{"formula": "Cu1 Ga1 S3 Zr1", "sg": "Cmcm", "case": "neutral sulfur-on-copper antisite defect, supercell of 36 atoms", "xc": "DFT (r2SCAN)", "theoretical width of the largest electronic gap close to EF [eV]": 0.659, "theoretical energy separation between the highest filled and lowest empty states [eV]": 0.000}
{"formula": "Ag1 Al1 Se4 Sn1", "sg": "I-4", "case": "tellurium-on-selenium substitution, site fraction 1/20", "xc": "DD-r2SCANH", "theoretical width of the largest electronic gap close to EF [eV]": 2.310, "theoretical energy separation between the highest filled and lowest empty states [eV]": 2.310, "lab value": "undoped Ag1 Al1 Se4 Sn1 (tetragonal): band gap 1.85 eV"}
{"formula": "barium bromide", "sg": "P31m", "case": "strontium-on-barium substitution (site 1 of 2), site fraction 1/9", "xc": "DFT (r2SCAN)", "theoretical width of the largest electronic gap close to EF [eV]": 4.285, "theoretical energy separation between the highest filled and lowest empty states [eV]": 4.285}
{"formula": "strontium hafnate", "sg": "Pnma", "case": "indium-on-hafnium substitution, site fraction 1/8", "xc": "r2SCAN+D3(BJ)", "theoretical width of the largest electronic gap close to EF [eV]": 4.714, "theoretical energy separation between the highest filled and lowest empty states [eV]": 0.000, "lab value": "SrHfO3 (Pnma): band gap 6.1 eV (film, spectroscopic ellipsometry)"}
{"formula": "rhodium trifluoride", "sg": "Fd-3m", "case": "oxygen-on-fluorine substitution, site fraction 1/24", "xc": "hybrid DFT (HSE06)", "theoretical width of the largest electronic gap close to EF [eV]": 2.508, "theoretical energy separation between the highest filled and lowest empty states [eV]": 2.508, "total spin moment ms of the cell [Bohr magnetons]": 1, "maximum atom-resolved spin moment [Bohr magnetons]": 0.556}
{"formula": "K2HN3C3O3", "sg": "Cmcm", "case": "neutral carbon vacancy defect (site 1 of 2), supercell of 24 atoms", "xc": "hybrid DFT (HSE06)", "theoretical width of the largest electronic gap close to EF [eV]": 4.764, "theoretical energy separation between the highest filled and lowest empty states [eV]": 4.764, "lab value": "undoped K2HN3C3O3 (Cmcm): optical gap 4.94 eV (UV absorption cut-off edge)"}
{"formula": "S7 Se1 Sn3 Ti1", "sg": "R3m", "xc": "DFT (PBEsol)", "theoretical width of the largest electronic gap close to EF [eV]": 0.318, "theoretical energy separation between the highest filled and lowest empty states [eV]": 0.318}
{"formula": "Al6PAsSb4", "sg": "P1", "case": "Pb substituting for Al (site 6 of 6), 1 in 24", "xc": "DFT (r2SCAN)", "theoretical width of the largest electronic gap close to EF [eV]": 0.524, "theoretical energy separation between the highest filled and lowest empty states [eV]": 0.000}
{"formula": "gadolinium pyrogermanate", "sg": "P1", "case": "gallium-on-germanium substitution (site 4 of 4), site fraction 1/8", "xc": "hybrid DFT (HSE06)", "theoretical width of the largest electronic gap close to EF [eV]": 3.536, "theoretical energy separation between the highest filled and lowest empty states [eV]": 1.878, "total spin moment ms of the cell [Bohr magnetons]": 55, "maximum atom-resolved spin moment [Bohr magnetons]": 6.854}
{"formula": "Al2 S5 Se1 Zn3", "sg": "R3", "xc": "mBJ", "theoretical width of the largest electronic gap close to EF [eV]": 3.551, "theoretical energy separation between the highest filled and lowest empty states [eV]": 3.551}
{"formula": "copper metasilicate", "sg": "Pmma", "xc": "DD-RSH-CAM", "remark": "not the ground state; doubtful", "theoretical width of the largest electronic gap close to EF [eV]": 6.948, "lab value": "CuSiO3 (dehydrated dioptase, R-3): band gap 3.52 eV (powder, 300 K, UV-VIS reflectance)"}
{"formula": "Mo1 Se3 Te1 W1", "sg": "P-3m1", "xc": "hybrid DFT (HSE06)", "theoretical width of the largest electronic gap close to EF [eV]": 1.191, "theoretical energy separation between the highest filled and lowest empty states [eV]": 1.191}
{"formula": "ordered In0.75Al0.25Sb", "sg": "R3m", "case": "selenium-on-antimony substitution (site 2 of 8), 4.17% Se substitution", "xc": "hybrid DFT (HSE06)", "theoretical width of the largest electronic gap close to EF [eV]": 0.260, "theoretical energy separation between the highest filled and lowest empty states [eV]": 0.000}
{"formula": "Al4 As2 P1 Sb1", "sg": "Amm2", "xc": "hybrid DFT (HSE06)", "theoretical width of the largest electronic gap close to EF [eV]": 1.356, "theoretical energy separation between the highest filled and lowest empty states [eV]": 1.356}
{"formula": "bismuth indate", "sg": "Pnma", "case": "thallium-on-indium substitution, site fraction 1/8", "xc": "DFT (PBEsol)", "theoretical width of the largest electronic gap close to EF [eV]": 2.042, "theoretical energy separation between the highest filled and lowest empty states [eV]": 2.042}
{"formula": "Al3 Ga2 N6 Sc1", "sg": "P3m1", "xc": "hybrid DFT (HSE06)", "theoretical width of the largest electronic gap close to EF [eV]": 3.959, "theoretical energy separation between the highest filled and lowest empty states [eV]": 3.959}
{"formula": "Au1 C24 Mg15", "sg": "Cm", "xc": "hybrid DFT (HSE06)", "theoretical width of the largest electronic gap close to EF [eV]": 0.883, "theoretical energy separation between the highest filled and lowest empty states [eV]": 0.362, "maximum atom-resolved spin moment [Bohr magnetons]": 0.173}
{"formula": "Ag3 Sb1 Se3", "sg": "R-3", "case": "bismuth-on-antimony substitution, site fraction 1/4", "xc": "hybrid DFT (HSE06)", "theoretical width of the largest electronic gap close to EF [eV]": 1.103, "theoretical energy separation between the highest filled and lowest empty states [eV]": 1.103}
{"formula": "Fe1 H2 O5 P1", "sg": "C2/c", "xc": "hybrid DFT (HSE06)", "remark": "not the ground state", "theoretical width of the largest electronic gap close to EF [eV]": 3.136, "theoretical energy separation between the highest filled and lowest empty states [eV]": 3.136, "maximum atom-resolved spin moment [Bohr magnetons]": 4.175}
{"formula": "alpha-CaB2H8", "sg": "Fddd", "xc": "DFT (PBEsol)", "theoretical width of the largest electronic gap close to EF [eV]": 4.498, "theoretical energy separation between the highest filled and lowest empty states [eV]": 4.498}
{"formula": "Cd1 Na2 O4 Ti1", "sg": "I-4", "case": "nitrogen-on-oxygen substitution, site fraction 1/16", "xc": "EV93", "remark": "doubtful", "theoretical width of the largest electronic gap close to EF [eV]": 1.766}
{"formula": "Bi1 La1 O2 Te1", "sg": "I4mm", "case": "lead-on-bismuth substitution, site fraction 1/5", "xc": "B3PW91", "theoretical width of the largest electronic gap close to EF [eV]": 1.611, "theoretical energy separation between the highest filled and lowest empty states [eV]": 0.000}
{"formula": "Hf2Zr2TiSe10", "sg": "P3m1", "xc": "r2SCAN+D3(BJ)", "theoretical width of the largest electronic gap close to EF [eV]": 0.304, "theoretical energy separation between the highest filled and lowest empty states [eV]": 0.304}
{"formula": "K2 Na1 O9 Ta3", "sg": "P-3m1", "case": "neutral oxygen vacancy defect (5-fold site), supercell of 45 atoms", "xc": "DFT (PBEsol)", "theoretical width of the largest electronic gap close to EF [eV]": 2.350, "theoretical energy separation between the highest filled and lowest empty states [eV]": 0.000}